First-principles data

crystal, symmetry, case, theory, calculated Eg^dir [eV], lab value
LaN2OTa, P21/m, "(010) facet, 7.8 Å film", TM, 2.566, "bulk LaN2OTa (alloy, Imma): band gap = 2.0 eV (optical measurement)"